Computed values

compound & symmetry & case & experimental value & method & result \\
\hline
L21 ZrPd$_{2}$Al & - & - & band gap 0 eV (Heusler, a metal, no gap) & SCAN & theoretical band gap E$_{g}$ 0.0 eV \\
rhombohedral perovskite lanthanum gallium oxide & - & -3% uniaxial strain along [0001] & unstrained LaGaO3 (R-3c): a = 5.543, c = 13.433 Å (diffraction); unstrained LaGaO3 (perovskite, Pnma): density 7.208 g/cm³ (from unit-cell volume) & r2SCAN meta-GGA & lattice constant a 5.580 Å; lattice constant c 12.96 Å; theoretical density 7.319 g/cc; average nearest-neighbour interatomic distance 2.064 Å; min. Ga–1NN distance 1.973 Å; distance from gallium to the furthest atom in its first coordination sphere 1.973 Å \\
CaLaPdZn & Amm2 & - & - & MACE-MPA-0 (machine-learned potential) & min. optical phonon freq. at Γ (imag. as negative) 71.55 cm^-1 \\
CaBiAlO4 & C2/m & - & - & MACE-MPA-0+D3(BJ) (machine-learned potential) & formation energy -2.5 eV atom⁻¹ \\